Computed values

* K$_2$HfI$_6$ in R-3, #148: r2SCAN+D3(BJ) minimum optical phonon frequency ω$_{min}$ at the Γ point (imaginary modes negative) 13.19 cm⁻¹
* Ta2Nb3W in Cmmm: DFT-r2SCAN electronic DOS in a window of about ±0.4 eV centered on the Fermi energy 1.159 states/eV per atom, frequency of the highest optical mode at Γ in the computed cell 222.4 cm⁻¹, ΔE$_{mix}$ vs. Cmmm Nb$_5$W and Cmmm Ta$_5$W 1.496 meV/atom
* ScAlCO in R-3m, #166: MACE-MPA-0 (machine-learned potential) ΔE$_f$ -1.8 eV per atom
* half-Heusler ScPtSb: TPSSh theoretical electronic band gap 1.0 eV
* HfTiZnIn in P4mm: DFT-HSE06 atomic volume 19 Å^3/atom
* LiZn2GaO4 in I-42m: DFT-PBEsol atomic volume 11 Å^3/atom
* Pt$_2$Ag$_2$Zn in I4/mmm, #139: DFT-PBEsol bulk elastic modulus 174 GPa
* InO in Immm: PET-OMat-S (machine-learned potential) atomic volume 19 Å^3/atom
* Cd2PbS2Te in Imm2: DFT-r2SCAN (remark: without LO-TO splitting) ω$_{max}$(Γ) 290 cm⁻¹
* ordered Mg$_{0.4}$Cd$_{0.4}$Zn$_{0.2}$Te in R3m, #160, +1.12% shear strain between [0001] and [1-100]: DFT-PBEsol (remark: without LO-TO splitting) ω$_{max}$(Γ) 276 cm⁻¹
* CuAlGaS$_3$Br in Cm, #8, +3% shear strain between [001] and [010]: r2SCAN+D3(BJ) ⟨ε$_∞$⟩ 5.376, polarization-averaged long-wavelength refractive index 2.319
* Au$_2$SiBi$_2$ in P2$_1$/m, #11: DFT-PBEsol mean Si–neighbor distance (3 nearest neighbors) 2.442 Å
* Y2TeS in R3m: DFT-r2SCAN bulk elastic modulus 79 GPa
* AgAlS2 in P3m1: DFT-HSE06 lattice constant a 3.517 Å, unit-cell edge length c 6.853 Å, crystal density 4.500 g/cm³, avg. NN distance r$_{NN}$ 2.411 Å, shortest Al–neighbor distance in the first coordination shell 2.376 Å, longest Al–neighbour distance in the first coordination sphere 2.460 Å; vs lab value: a = 3.5, c = 6.84 Å (diffraction); AgAlS2 (chalcopyrite, I-42d): density = 3.93 g/cm³ (298 K)
* Heusler YAu$_2$In in Fm-3m, #225: mBEEF ΔE$_f$ -0.8 eV per atom
* PdPt3Zn4 in P4/mmm, on the lattice of PdAu3Zn4: DFT-HSE06 electronic DOS in a window of about ±0.2 eV centered on the Fermi energy 0.395 states/eV per atom
* CaLiPb in I4/mmm, #139: PBEsol+D3(BJ) theoretical electronic band gap 0.0 eV
* Au3Al in P63/mmc: MS0 electronic DOS in a window of about ±0.2 eV centered on the Fermi energy 0.295 states/eV per atom
* Cs2AgAuTiS4 in C222, at 1.5 GPa: DFT-PBEsol (remark: without LO-TO splitting) ω$_{max}$(Γ) 408 cm⁻¹
* VNb$_2$C$_2$ in R-3m, #166: DFT-r2SCAN 300 K lattice-scattering resistivity in the basal plane 19.23 μΩ cm, phonon-limited resistivity along the c axis at 300 K 15.63 μΩ cm, λ$_{ep}$ 0.384, electron mean free path (EMFP) at 300 K 7.632 nm
* Ti$_6$GaC in R-3, #148: DFT-r2SCAN crystal density 4.927 g/cm³, avg. NN distance r$_{NN}$ 2.172 Å, lattice constant a 7.808 Å, unit-cell edge length c 7.066 Å, mean distance d$_{avg}$ of the 6 nearest atoms from the C site 2.075 Å
* Na$_6$OTe$_2$ in Fm-3m, #225: SevenNet-l3i5 (machine-learned potential) G$_H$ 12.69 GPa, Young's modulus (Voigt–Reuss–Hill average) 31.75 GPa, elastic tensor component C$_{11}$ 42.82 GPa, elastic tensor component C$_{12}$ 10.47 GPa, elastic tensor component C$_{44}$ 10.78 GPa, polycrystalline Poisson's ratio ν (Hill average) 0.251
* ordered Mg$_{0.5}$Zn$_{0.5}$La in P4/mmm, #123: vdW-DF2 minimum optical phonon frequency ω$_{min}$ at the Γ point (imaginary modes negative) 67.05 cm⁻¹
* ordered CuIn$_{0.5}$Ga$_{0.5}$Te$_2$ in I-42m, #121: PET-MAD-S 1.6 (machine-learned potential) elastic tensor component C$_{44}$ 30.84 GPa, polycrystalline Poisson's ratio ν (Hill average) 0.312, v$_L$ (polycrystal) 3.626 km s⁻¹, transverse wave speed c$_T$ in a polycrystalline solid 1.894 km s⁻¹, Debye temperature from elastic constants 205.8 K
* GeH$_4$ in C2/c, #15, at 8 GPa: DFT-HSE06 theoretical smallest direct gap 6.024 eV
* ordered In$_{0.2}$Ga$_{0.2}$Al$_{0.6}$N in R3m, #160, -1.5% biaxial strain in the (0001) plane: vdW-DF3-opt2 theoretical electronic band gap 1.2 eV
* TiHfMoC$_3$ in Imm2, #44: mBEEF atomic volume 11 Å^3/atom
* Rb2MnI4 in I4/mmm, -2.25% biaxial strain in the (001) plane: DFT-HSE06 lattice constant a 5.709 Å, unit-cell edge length c 18.48 Å, crystal density 4.044 g/cm³, avg. NN distance r$_{NN}$ 3.121 Å, shortest Rb–neighbor distance in the first coordination shell 3.705 Å, longest Rb–neighbour distance in the first coordination sphere 4.051 Å
* face-centered cubic Au: WC electronic DOS in a window of about ±0.2 eV centered on the Fermi energy 0.277 states/eV per atom, mean Fermi velocity ⟨v$_F$⟩ 13.74 10⁵ m/s, intraband plasma frequency ω$_p$ (isotropic average) 9.025 eV, (ρλ)_avg over directions 8.416 10⁻¹⁶ Ω m²; vs lab value: plasma energy = 9.03 eV (Drude fit by eye to infrared optical constants)
* AgSc$_2$In in Pmmm, #47: DFT-HSE06 bulk elastic modulus 80 GPa
* Cu2CdSnS2Se2 in Fmm2: HISS+SOC theoretical smallest direct gap 1.446 eV, harmonic average of the effective mass of holes over crystal directions 0.354 m0
* ε-Fe2N-type W$_2$C: WC electronic DOS in a window of about ±0.2 eV centered on the Fermi energy 0.575 states/eV per atom